Calculated properties

## InGa2As3 (Imm2), Si substituting for As (next to 3 Ga and 1 In), 1 in 15
PBEsol+D3(BJ) results
remark: doubtful: it includes the strain energy of another functional's geometry
substitution energy: 1.30 eV

## Sc2Ge2S5 (P-3m1, no. 164)
DFT (LDA) results
remark: doubtful: it includes the strain energy of another functional's geometry
formation energy: -1.25 eV per atom

## Nb2CN (P-6m2), Sb substituting for Nb, 5.56% Sb
DFT-PBEsol results
lattice constant a: 2.994 Å
lattice constant c: 5.724 Å
mean distance from the doped site to its 6 nearest neighbours: 2.419 Å
change in volume per atom: 1.597 %

## NaIn (Pm-3m)
DFT (LDA) results
volume: 24.1 Å³ per atom
measured: NaIn (Fd-3m): volume 24.63 Å³/atom (diffraction)

## Al2In2PAs3 (Pmm2)
PET-OMAD-S (machine-learned potential) results
formation energy: -0.32 eV per atom

## Cd3ZnTe2S2 (Cmm2)
PET-MAD-S 1.6+D3(BJ) (machine-learned potential) results
formation energy: -0.68 eV per atom

## Co3NiAg4Cu8 (P3m1)
EAM (force field) results
bulk modulus: 127 GPa

## Ba2PCl (R-3m, no. 166), (11-20)-oriented surface, slab thickness = 4.6 Å
HSE06@PBE results
ionization potential: 3.33 eV

## gallium scandium aluminum nitride Ga3Sc2AlN6 (P31m, no. 157)
MACE-MPA-0 (machine-learned potential) results
volume: 12.4 Å³ per atom

## tin platinum selenide SnPt2Se6 (C2/m, no. 12), atomically thin sheet, layer number N = 1
PET-MAD-S 1.6 (machine-learned potential) results
remark: doubtful: it includes the strain energy of another functional's geometry
formation energy: -0.43 eV per atom

## Cu (Fm-3m), (001) surface, 10.9 Å film
DFT-r2SCAN results
calculated band gap: 0.00 eV
measured: bulk Cu (Fm-3m): band gap 0 eV (a metal, no gap)

## intermetallic PdAu4 (C2/m, no. 12)
DFT-PBE results
density of states within about 0.2 eV of the Fermi level: 0.323 states/eV per atom